First-principles data

Calculations on Nb₃Ag₂ (I4/mmm) with r2SCAN-L yield a formation enthalpy of 0.13 eV atom⁻¹.
With r²SCAN, we obtain for Nb₆NiGa (Pm3̄) a V/N of 16.7 Å³ per atom.
Calculations on Mn₄Pd₃Fe (P4/mmm) with HSE06 yield a formation enthalpy of -0.43 eV atom⁻¹.
Calculations on ScPdP (F4̄3m) with PBEsol (remark: doubtful) yield a static εr of 18.8.
Calculations on Ti₂CSi (P6₃/mmc) with HSE12 (remark: doubtful) yield an electronic density of states near the Fermi level (within about 0.2 eV) of 0.253 states/eV per atom.
With evGW@r2SCAN, we obtain for CsPtO₆I (P312) a calculated bandgap energy of 5.02 eV.
Calculations on InGa₃P₂As₂ (Amm2) with PBEsol yield a calculated bandgap energy of 0.49 eV.
Calculations on Nb₁₁Os (Immm) with SevenNet-0 (machine-learned potential) (remark: without LO-TO splitting) yield a highest phonon wavenumber at q = 0 (without LO–TO splitting) of 168 1/cm.
With HSE06, we obtain for BaMgF4 (Cmc21) a calculated bandgap energy of 9.31 eV. When it is measured, the optical gap is 9.5 eV (absorption onset from transmission and excitation spectra).
Calculations on TiNbMoCu (F4̄3m) with r²SCAN yield a V/N of 15.5 Å³ per atom.
Calculations on AuCuSc2Te4 (I-42m) (on the lattice of AuCuIn2Te4) with HSE06 yield a calculated minimum vertical band gap of 1.576 eV.
With LDA, we obtain for Cd3ZnS3Te (Pm) a lowest zone-centre optic mode frequency (negative when imaginary) of 38.84 1/cm.